DFT results

Crystal & Space group & System & Theory & Volume [Å^3/atom] & experiment \\
\hline
chalcopyrite zinc silicon diarsenide & - & uniaxial strain ε = +3.6% along [001] & hybrid DFT (HSE06) & 21.9 & - \\
Li2UO4 & Cmmm & - & DFT (PBEsol) & 12.6 & Li2UO4 (Pnma): volume 11.73 Å³/atom (diffraction) \\
Sr4PdAu3 & Pmm2 & uniaxial strain ε = +1.5% along [001] & MACE-MPA-0 (machine-learned potential) & 29.9 & - \\
TeSe3O & P1 & uniaxial strain ε = +1.5% along [010] & PET-OMAD-S (machine-learned potential) & 24.3 & - \\
Sn2BiScSe2S3 & Cm & (001) in-plane biaxial strain of +2.4% & DFT (r2SCAN) & 28.0 & - \\
Mo4GaGeC2 & P-6m2 & - & DFT (PBEsol) & 13.0 & - \\
CaSrV2O6 & I-42m & at 4 GPa & DFT (r2SCAN) & 10.8 & - \\
TiReS4 & P-3m1 & at 1 GPa & rev-vdW-DF2 & 18.0 & - \\
Cd4Te3Se & P-43m & (001) in-plane biaxial strain of -0.8% & DFT (PBEsol) & 32.2 & - \\
silicon(IV) sulfide (SiS2) & C222_1 & - & DFT (r2SCAN) & 24.0 & SiS2 (I-42d): volume 21.34 Å³/atom (diffraction) \\
La2S2HF & Ama2 & - & DFT (r2SCAN) & 19.0 & - \\
C10H8I2N2Pt & C2/c & at 0.5 GPa & r2SCAN+D3(BJ)-ATM & 12.5 & C10H8I2N2Pt (C2/c) at ambient pressure: volume 13.24 Å³/atom (295 K, diffraction) \\
Pd2B & Pnnm & uniaxial strain ε = -2.4% along [010] & DFT (PBEsol) & 12.4 & unstrained Pd2B (Pnnm): volume 12.47 Å³/atom (diffraction) \\
IrCo2GeSi2 & Amm2 & - & PET-OMat-S (machine-learned potential) & 12.4 & - \\
PtPdCu3 & Imm2 & - & MACE-MPA-0 (machine-learned potential) & 13.5 & - \\
Y6NbSe12 & R-3 & - & MACE-MPA-0 (machine-learned potential) & 27.1 & - \\